{"compound": "wurtzite cadmium sulfide", "space_group": "P6_3mc, No. 186", "method": "DFT-PBE", "calculated minimum direct energy gap [eV]": 1.223, "expt.": "band gap = 2.4 eV (295 K)"}
{"compound": "cubic magnesium orthosilicate (Mg2SiO4)", "space_group": "Fd-3m, No. 227", "system": "+2.4% uniaxial strain along [001]", "method": "rigid-ion Morse (force field)", "atomic volume [Å^3/atom]": 9.8, "expt.": "unstrained Mg2SiO4 (Fd-3m): volume = 9.36 Å³/atom (diffraction)"}
{"compound": "NiAs-type rhodium monotelluride", "method": "SevenNet-0 (machine-learned potential)", "atomic volume [Å^3/atom]": 20.5, "expt.": "volume = 19.51 Å³/atom (diffraction)"}
{"compound": "ZnTe", "space_group": "F-43m", "method": "DFT-PBEsol", "G_VRH [GPa]": 24.15, "aggregate Young's modulus Y (VRH) [GPa]": 62.76, "elastic tensor component C11 [GPa]": 72.96, "elastic tensor component C12 [GPa]": 41.62, "elastic tensor component C44 [GPa]": 32.29, "expt.": "shear modulus = 23.4 GPa, Young's modulus = 61 GPa (literature aggregate value), C11 = 71.3 GPa (cubic), C12 = 40.7 GPa (cubic), C44 = 31.15 GPa (cubic, single crystal, 298 K)"}